First-principles data

Compound, Space group, Case, Method, Result, observed
HfPd, Pm-3m, -, DFT (r2SCAN), net magnetic moment μ 0.0 μB per atom, -
Y₃S₄, No. 221, -, DFT (r2SCAN), mean atomic volume 24 A^3/atom, -
NaIn₂AlF₆, No. 225, -, hybrid DFT (HSE06), calculated energy gap 4.1 eV, -
La₅DyAl₂, No. 38, pair: Dy La, "a learned potential, in random cells that it relaxed and DFT didn't", "MLIP ordering energy (MLIP-relaxed cells, no DFT relaxation) 1 meV per atom", -
MgAl2Si2, P-3m1, -, DFT (PBEsol), temperature coefficient of the phonon-limited resistivity at room temperature 0.37 % per K, -
Li₂PdPt, No. 166, -, DFT (r2SCAN), calculated density 9.60 g/cm3; ΔE vs. competing phases 5 meV per atom; E_coh per atom 3.76 eV per atom; DOS at the Fermi level 0.30 per eV per atom, -
LiSmCu₂P₂, No. 164, -, DFT (r2SCAN), calculated density 6.23 g/cm3; ΔE vs. competing phases -48 meV per atom; DOS at the Fermi level 0.06 per eV per atom, -
CsGaSe₃, No. 14, -, r2SCAN+rVV10, net magnetic moment μ 0.0 μB per atom, -
AlB2-type niobium diboride, No. 191, -, DFT (r2SCAN), TDDFT absorption depth at 30.4 nm 8.1 nm; TDDFT absorption depth at 58.4 nm 7.2 nm; R(30.4 nm) from TDDFT 2.96 %; R(58.4 nm) from TDDFT 39.8 %, -
NaMg₂AgP, No. 129, -, r2SCAN+rVV10, planar-surface αs 55 %; −ε′/ε″ (633 nm) 0.00; R(633 nm) 44 %, -
IrBe3, Fm-3m, -, DFT (r2SCAN), formation energy -0.4 eV per atom, -
thorium germanate, No. 63, -, DFT (r2SCAN), mean atomic volume 15 A^3/atom, ThGeO4 (I41/amd): volume = 14.24 Å³/atom (diffraction)